Computed values

According to DFT (LDA), YSc2Al2N5 in R3m (-1% biaxial strain in the (0001) plane) (remark: doubtful: the gap is so narrow that the bands may be crossed or inverted) has a theoretical energy band gap of 0.0 eV. At the PBEsol0 level, Sn$_{2}$Ge$_{2}$SSe$_{3}$ in Pm, no. 6 (biaxial ε$_{∥}$ = -3%, (001) plane) shows a theoretical energy band gap of 1.0 eV. At the GW (G₀W₀@PBE) level, BaSrHfTiO$_{6}$ in Pmm2, no. 25 shows a theoretical energy band gap of 4.3 eV. At the HSE06@PBE level, Hg$_{2}$Zn$_{2}$S$_{3}$Se in P3m1, no. 156 shows a theoretical energy band gap of 1.2 eV. According to DFT-HSE06, cubic perovskite BaTiO$_{3}$ has a theoretical energy band gap of 3.2 eV. Experiment gives it a band gap of 3.41 eV (thermal gap from high-temperature equilibrium conductivity (above 600 C), conductivity minimum vs PO2). At the PBE0 level, berndtite (SnS$_{2}$) in P$\bar{3}$m1, no. 164 (strained +1.8% in shear between [1$\bar{1}$00] and [0001]) shows a theoretical energy band gap of 2.8 eV. In the lab, unstrained SnS2 (P-3m1) shows a band gap of 2.2 eV (298 K, direct). According to DFT-PBEsol, KLiTa$_{2}$O$_{6}$ in R32, no. 155 (at a pressure of 8 GPa) has a theoretical energy band gap of 2.7 eV. At the GW (G₀W₀@PBE) level, NaLi$_{3}$H$_{4}$ in Pmmm, no. 47 (biaxial ε$_{∥}$ = -0.75%, (100) plane) shows a theoretical energy band gap of 5.3 eV. According to DFT-HSE06, a 2D form of MoSnS$_{2}$Se$_{2}$ has a theoretical energy band gap of 0.0 eV. According to DFT-HSE06, Sc$_{2}$Ge$_{2}$Te$_{5}$ in P$\bar{3}$m1, no. 164 has a theoretical energy band gap of 1.0 eV. According to PBE0@PBE, Te2P2O9 in Cc has a theoretical energy band gap of 5.9 eV. Measurements on Te2P2O9 (Cc) find a band gap of 4.3 eV. According to DFT-PBE, In$_{5}$As$_{3}$Sb$_{2}$ in I$\bar{4}$m2, no. 119 (-2.4% equibiaxial strain in (001), other strain components zero) has a theoretical energy band gap of 0.0 eV. In experiments on InAs0.6Sb0.4 (random alloy without CuPt ordering, F-43m), the band gap is 0.12 eV (film, 13 K, photoluminescence). According to TPSS, GeGaSb$_{3}$Te$_{7}$ in P3m1, no. 156 has a theoretical energy band gap of 0.0 eV. At the GW (G₀W₀@PBE) level, Cs2PtCl6 in Fm-3m shows a theoretical energy band gap of 4.5 eV. Experiment gives it an optical gap of 2.16 eV (powder). According to DFT-r2SCAN, Ba$_{2}$PbSnO$_{6}$ in P4/mmm, no. 123 (uniaxial [110] strain of +1%) has a theoretical energy band gap of 0.0 eV. According to PBE0@PBE, SnGeO$_{4}$ in Pmmm, no. 47 has a theoretical energy band gap of 2.8 eV. According to DFT-PBEsol, AlZrCN in P4/mmm, no. 123 (biaxial ε$_{∥}$ = +1.5%, (001) plane) has a theoretical energy band gap of 0.0 eV. According to DFT-PBE, CuInSe2 in R3m (-2.25% biaxial strain in the (10-10) plane, other dimensions held) has a theoretical energy band gap of 0.0 eV. When unstrained CuInSe2 (chalcopyrite, I-42d) is measured, the band gap is 1.0 eV (direct). According to LAK, ScNbAs$_{2}$ in P$\bar{6}$m2, no. 187 (at a pressure of 7.5 GPa) has a theoretical energy band gap of 0.0 eV. At the DFT-HSE06 level, CaSnTi$_{2}$O$_{6}$ in P4mm, no. 99 shows a theoretical energy band gap of 2.1 eV. At the DFT-PBEsol level, SrFBr in P63/mmc shows a theoretical energy band gap of 4.8 eV. At the HSE06@PBE level, Y$_{2}$GeSiO$_{7}$ in Cm, no. 8 (uniaxial [001] strain of +1%) shows a theoretical energy band gap of 6.3 eV. At the rSCAN level, WTa$_{2}$N$_{3}$ in P$\bar{6}$m2, no. 187 (cell parameters taken from WMo$_{2}$N$_{3}$) shows a theoretical energy band gap of 0.0 eV. At the HSE06+D3(BJ)-ATM level, hexagonal ZnIn$_{2}$S$_{4}$ in P6$_{3}$mc, no. 186 (-3% strain along [1$\bar{1}$00], no Poisson relaxation) shows a theoretical energy band gap of 1.0 eV. Experiment gives unstrained ZnIn2S4 (hexagonal layered, P63mc) a band gap of 2.29 eV (powder, UV-Vis diffuse reflectance). At the PBE0+D3(BJ)-ATM level, Sc$_{5}$GaN$_{6}$ in C2/m, no. 12 shows a theoretical energy band gap of 2.0 eV. At the DFT-HSE06 level, SrCaPb$_{2}$O$_{6}$ in P4/mmm, no. 123 shows a theoretical energy band gap of 0.0 eV. At the r2SCAN+rVV10 level, Rb$_{4}$Pd$_{3}$Ni$_{3}$S$_{8}$ in C2, no. 5 (biaxial ε$_{∥}$ = +2%, (001) plane) shows a theoretical energy band gap of 1.1 eV. At the DFT-r2SCAN level, ZrTi$_{2}$Hf$_{2}$N$_{5}$ in R3m, no. 160 (cell parameters taken from ZrTi$_{2}$Nb$_{2}$N$_{5}$) shows a theoretical energy band gap of 0.0 eV. At the DFT-HSE06 level, ZrSiO4 in I-4m2 shows a theoretical energy band gap of 4.9 eV. In experiments on ZrSiO4 (phase not stated), the band gap is 6.5 eV. According to DFT-r2SCAN, TiAlAs in Fdd2 (+3.6% biaxial strain in the (001) plane) has a theoretical energy band gap of 0.0 eV. At the DFT-HSE06 level, InSb in P4/mmm, no. 123 (initial space group Cmmm) shows a theoretical energy band gap of 0.0 eV. Experiment gives InSb (sphalerite, F-43m) a band gap of 0.18 eV (at Γ). At the DFT-HSE06 level, GeSi$_{2}$ in P$\bar{3}$m1, no. 164 shows a theoretical energy band gap of 1.2 eV.